Simulation summary

[DFT (PBEsol)] Ta₆GeSi [#200]: energy of formation = -0.25 eV per atom
[MACE-MPA-0 (machine-learned potential)] CdCu₃SnSiO₈ [#160]: energy of formation = -1.30 eV per atom
[PET-OMAD-S (machine-learned potential)] InAu₂Sb₃ [#156]: energy of formation = 0.14 eV per atom
[DFT (PBEsol)] Mn₂OS [#11] (remark: doubtful): energy of formation = -0.87 eV per atom
[r2SCAN meta-GGA] B2 TiCu [#221], CsCl-type input structure (remark: doubtful: it includes the strain energy of another functional's geometry): energy of formation = -0.08 eV per atom [measured: TiCu (P4/nmm): formation enthalpy = -22.25 kJ/mol (calorimetry)]
[r2SCAN meta-GGA] Ni₃Cd₃S₄ [#6] (remark: doubtful: it includes the strain energy of another functional's geometry): energy of formation = -0.43 eV per atom
[DFT (PBE)] cubic perovskite BaPbO₃: energy of formation = -1.64 eV per atom
[PET-OMat-S (machine-learned potential)] TlAg2PS4 [I-42m]: energy of formation = -0.28 eV per atom
[MS2] Ta2AlC MAX phase [P63/mmc]: energy of formation = -0.53 eV per atom
[DFT (PBE)] Ge5SnN8 [I-4]: energy of formation = 0.14 eV per atom
[WC] Ge₂Sb₂Se₅ [#164] (remark: doubtful: it includes the strain energy of another functional's geometry): energy of formation = -0.25 eV per atom
[DFT (PBE)] GaAl₂NP₂ [#156]: energy of formation = -0.46 eV per atom
[rev-vdW-DF2] Al3As2Sb [P2/m] (remark: doubtful: it includes the strain energy of another functional's geometry): energy of formation = -0.13 eV per atom
[PBE+D3(BJ)] Ga₂AlN₃ [#186] (remark: doubtful: it includes the strain energy of another functional's geometry): energy of formation = -0.86 eV per atom
[DFT (PBEsol)] AgPAsI [#25]: energy of formation = 0.23 eV per atom
[DFT-LDA] TaSTe [#160]: energy of formation = -0.83 eV per atom